DFT results

[r2SCAN] DyRhBi [#189]: mass per unit volume = 11.91 g/cc, energy relative to the most stable decomposition products = -29 meV/atom, DOS(E_F) = 0.50 per eV per atom
[r2SCAN] Er2Ni2Pb [#65] (remark: 4f moments left out): magnetic moment = 0.00 μB/atom
[r2SCAN] Ra2Ba2Pd11Cd2 [R-3m]: mass per unit volume = 9.29 g/cc, cohesion energy = 3.66 eV per atom, DOS(E_F) = 0.355 per eV per atom
[r2SCAN] Pd6P [#139], (116) facet: specific surface energy = 1.57 J m⁻²
[r2SCAN] Si: the Si(001) surface with 1 Cl and 2 H added, structure 4fd27e: E − E_start = -1.51 eV
[HSE06] BaCN2 [Pnnm]: computed minimum direct energy gap = 5.24 eV
[VASP (mBJ)] 20 µm of 3C-BP, doped to 2e15 cm⁻³ (remark: an upper limit): log10 of the tunneling current density at breakdown = -20 A/cm²
[r2SCAN] OsB2 [#194]: mean atomic volume = 9.0 Å3/atom; vs experimental value: OsB2 (Pmmn): volume 9.18 Å³/atom (diffraction)
[PET-MAD, on structures that it relaxed and DFT didn't] LaZrAs [I4/mmm], (001) surface (remark: on (001), nearest to La): MLIP activation barrier E_a for NH3 dissociation from the gas phase at MLIP-optimized geometries = 0.25 eV, NH3 dissociation barrier from the adsorbed state, with energies and relaxed structures from a machine-learned interatomic potential = 0.90 eV, transition-state energy for NH3 dissociation (MLIP energies and geometries) = 0.25 eV, MLIP energy of adjacent coadsorbed NH3 fragments (MLIP-relaxed structures) = -1.67 eV
[r2SCAN] LiSr3SbO6 [#167]: E_form = -2.62 eV per atom
[r2SCAN] Cs2HgF4 [#139]: electron density-of-states effective mass = 0.64 m0, minimum directional electron effective mass = 0.60 m0, heaviest principal electron mass = 0.79 m0, splitting between the lowest and next conduction bands at the conduction band minimum = 4.09 eV, hole density-of-states effective mass = 2.63 m0, m_h* along the lightest direction = 0.75 m0
[r2SCAN+rVV10] RhSbF8 [#12], (001) facet: valence band maximum below the vacuum level = 8.91 eV
[r2SCAN, against HSE06's band edges] Cs2ZnH4 [#62], substitutional Ba impurity at the Cs site (Ba_Cs): deepest defect level measured from the nearest band edge = 0.89 eV, dopant donor level below the CBM = 0.89 eV
[HSE06] BeB2S4 [I-4]: computed VBM–CBM gap = 3.30 eV
[r2SCAN] αII-VO(PO4): E_form = -2.43 eV per atom; vs experimental value: VO(PO4) (phase not stated): formation enthalpy -1658.5 kJ/mol (298 K)
[VASP (PBEsol)] B-segregated Σ5(310) grain boundary in V (two solute atoms): grain boundary formation energy = -1.74 J m⁻², grain-boundary segregation energy E_seg = -2.46 eV per solute, grain boundary embrittling potency = -1.43 eV per solute
[the study of adsorption in HSE06+D4 (starting from r2SCAN's structures)] Pb2ZnTeO6 [#148], (01-12) facet: H* adsorption energy ΔE_ads (hybrid DFT, HSE06+D4) = -0.02 eV
[PBEsol] Sb dissolved in Ag at 400°C under −1.5 GPa (remark: positive pressure is hydrostatic tension): solute–vacancy exchange migration energy E_m = 0.525 eV, solute relaxation volume (ΔV_rel) = 6.74 Å3
[r2SCAN] SrHg2F6 [#164]: mean atomic volume = 14.9 Å3/atom
[r2SCAN+rVV10] high-pressure delta-V2O5: mass per unit volume = 4.29 g/cc, energy relative to the most stable decomposition products = 19 meV/atom, cohesion energy = 5.93 eV per atom; vs experimental value: V2O5 (orthorhombic, Pmmn): cohesive energy 3802 kJ/mol (atomization energy at 0 K); V2O5 (α, Pmmn): density 3.4 g/cm³
[BEEF-vdW] Y2ScNi2 [#148]: mean atomic volume = 21.4 Å3/atom
[r2SCAN] LaNi2As2 [#129]: E_form = -0.93 eV per atom
[PBEsol] NaLuO2 [C2/m]: mass per unit volume = 7.52 g/cc
[PBE] fluorite-type LaH2 [Fm-3m], (331) surface: vacuum work function = 2.02 eV
[PBE] BaTh3Si4 [#59], (001) facet: vacuum work function = 2.18 eV
[r2SCAN] YbZn26OS26 [#1]: computed VBM–CBM gap = 0.23 eV
[r2SCAN] Mg4Ga3B6 [#166]: mass per unit volume = 3.92 g/cc, cohesion energy = 4.16 eV per atom, DOS(E_F) = 0.265 per eV per atom
[r2SCAN] MnP-type PdGe [Pnma]: mass per unit volume = 9.21 g/cc, energy relative to the most stable decomposition products = -27 meV/atom, cohesion energy = 4.41 eV per atom, DOS(E_F) = 0.26 per eV per atom
[PBE] Ba2Rh [#164]: magnetic moment = 0.00 μB/atom
[r2SCAN] HgSb2O6 [#162]: mean atomic volume = 13.3 Å3/atom
[HSE06+D3] Tl2CuGaO3 [#8]: E_form = -0.94 eV per atom
[r2SCAN] Na2Be2O3 [#14]: magnetic moment = 0.00 μB/atom